Calculated properties

Compound, Space group, System, Theory, Remark, Result, expt.
Bi2OS2, Cmc2_1, "neutral Bi vacancy (V(Bi)) (4-fold site), periodic cell with 30 atoms", HSE, -, theoretical maximum gap around the Fermi energy 2.047 eV; theoretical HOMO-LUMO gap 0.000 eV, "Bi2OS2 (P4/nmm): optical gap 0.99 eV (from a Tauc plot that assumes a direct transition, at an unstated temperature, by diffuse reflectance, on a powder)"
sillimanite (Al2SiO5), -, -, HSE, -, theoretical maximum gap around the Fermi energy 7.081 eV; theoretical HOMO-LUMO gap 7.081 eV, "band gap 9.1 eV (single crystal, XPS valence edge plus core-level electron energy loss onset)"
FrCrSe2, R3m, "As substituting for Se (site 1 of 2), 1 in 14", HSE, doubtful, theoretical maximum gap around the Fermi energy 0.663 eV; theoretical HOMO-LUMO gap 0.663 eV, -
alpha-AgGaO2, R-3m, "Ti substituting for Ag, 1 in 7", r²SCANh, "doubtful: the moment doesn't fit the electron count, so bands are partly filled on this k-mesh", theoretical maximum gap around the Fermi energy 1.019 eV; theoretical HOMO-LUMO gap 0.000 eV; total magnetization of the cell 2.75 Bohr magnetons; max. atomic spin moment ms 1.576 Bohr magnetons, "undoped AgGaO2 (R-3m): optical gap 2.4 eV (powder, optical onset)"
In7P2As2Sb3, I-4m2, -, HSE, -, theoretical maximum gap around the Fermi energy 0.261 eV; theoretical HOMO-LUMO gap 0.261 eV, -
Ta2VO6, P4_2/mnm, -, HISS, not the ground state, theoretical maximum gap around the Fermi energy 2.093 eV; theoretical HOMO-LUMO gap 2.093 eV; max. atomic spin moment ms 2.363 Bohr magnetons, -
AgCuHgGeSe4, I-4, -, HSE12, -, theoretical maximum gap around the Fermi energy 0.679 eV; theoretical HOMO-LUMO gap 0.679 eV, -
brownmillerite Ba2In2O5, -, "In-site Ge (Ge(In)) (6-fold site), 1 in every 8 substituted", GGA-PBEsol, -, theoretical maximum gap around the Fermi energy 0.941 eV; theoretical HOMO-LUMO gap 0.000 eV, "Ba2In2O5 (Ima2): optical gap 2.94 eV (at an unstated temperature, by diffuse reflectance spectroscopy, on a polycrystal)"
In5AlP5Sb, P3m1, "P-site Ge (Ge(P)) (site 2 of 5), 1 in every 15 substituted", HSE, -, theoretical maximum gap around the Fermi energy 0.529 eV; theoretical HOMO-LUMO gap 0.000 eV, -
Hg5ZnSeTe5, P1, -, HISS, -, theoretical maximum gap around the Fermi energy 0.401 eV; theoretical HOMO-LUMO gap 0.401 eV, -
tetragonal YNbO4, -, "Y-site Sb (Sb(Y)), 1 in every 8 substituted", TASK, doubtful: the cell's symmetry or starting geometry may have kept it from a lower structure, theoretical maximum gap around the Fermi energy 3.740 eV; theoretical HOMO-LUMO gap 3.740 eV, "undoped YNbO4 (monoclinic fergusonite, C2/c): band gap 4.55 eV (powder, UV-vis diffuse reflectance)"
chalcopyrite CdGeP2, I-42d, "Ge-site Pd (Pd(Ge)), dopant: Pd, 6.25%", r²SCANh, -, theoretical maximum gap around the Fermi energy 0.665 eV; total magnetization of the cell 2 Bohr magnetons; max. atomic spin moment ms 0.493 Bohr magnetons, "undoped CdGeP2 (chalcopyrite, I-42d): band gap 1.8 eV (298 K)"
Sr3Ti2SnO9, P-3m1, -, TASK, -, theoretical maximum gap around the Fermi energy 3.397 eV; theoretical HOMO-LUMO gap 3.397 eV, -
InAl2PAs2, P3m1, "neutral Al vacancy (V(Al)) (site 3 of 4), periodic cell with 48 atoms", r²SCAN, "doubtful: the moment doesn't fit the electron count, so bands are partly filled on this k-mesh", theoretical maximum gap around the Fermi energy 0.718 eV; theoretical HOMO-LUMO gap 0.000 eV, -
ordered Sn0.4Ge0.6Se0.4Te0.6, R3m, "neutral Se antisite on the Te site (Se(Te)) (next to 3 Ge), periodic cell with 40 atoms", r²SCAN, -, theoretical maximum gap around the Fermi energy 0.292 eV; theoretical HOMO-LUMO gap 0.292 eV, -
chalcopyrite AgInTe2, -, "In-site Ge (Ge(In)), dopant: Ge, 12.5%", HSE, -, theoretical maximum gap around the Fermi energy 0.354 eV; theoretical HOMO-LUMO gap 0.000 eV, "undoped AgInTe2 (chalcopyrite, I-42d): band gap 0.96 eV"